Simulation summary

Compound	Symmetry	Functional	Result	observed
Ga3InY2N6	P31m	PET-OMAD-S (machine-learned potential)	VRH shear modulus G 42.42 GPa; aggregate Young's modulus Y (VRH) 115.4 GPa; max. Γ phonon freq. (computed cell) 645.5 1/cm; ΔE_mix vs. P3m1 InGaN2 and P3m1 YGaN2 2.560 meV per atom; Poisson's ratio (Voigt–Reuss–Hill average) 0.360; v_L (polycrystal) 5.827 km s⁻¹	-
fcc lithium metal	-	PET-OMat-S (machine-learned potential)	VRH shear modulus G 6.27 GPa; aggregate Young's modulus Y (VRH) 16.55 GPa; C11 18.45 GPa; C12 13.77 GPa; C44 11.81 GPa; Poisson's ratio (Voigt–Reuss–Hill average) 0.320	Li (Im-3m): Poisson's ratio 0.381 (acoustic pulse-echo); Li (bcc, Im-3m): Young's modulus 11.7 GPa; Li (phase not stated): shear modulus 4.24 GPa (83 K)
GaScN2	P4/mmm	DFT-PBE	VRH shear modulus G 130.5 GPa; aggregate Young's modulus Y (VRH) 318.9 GPa; C11 399.0 GPa; C12 54.55 GPa; C13 125.6 GPa; C33 308.0 GPa	-
diamond-cubic Ge	Fd-3m	PET-OMat-S (machine-learned potential)	VRH shear modulus G 41.73 GPa; aggregate Young's modulus Y (VRH) 100.1 GPa; C11 96.02 GPa; C12 35.33 GPa; C44 51.66 GPa; Poisson's ratio (Voigt–Reuss–Hill average) 0.200	shear modulus 52 GPa (300 K, sqrt(C44(C11-C12)/2) from single-crystal constants), Young's modulus 137.1 GPa (diamond, single crystal, in the (111) plane), C11 128.35 GPa (single crystal, 298 K), C12 48.2 GPa (single crystal), C44 67 GPa (diamond, single crystal), Poisson's ratio 0.28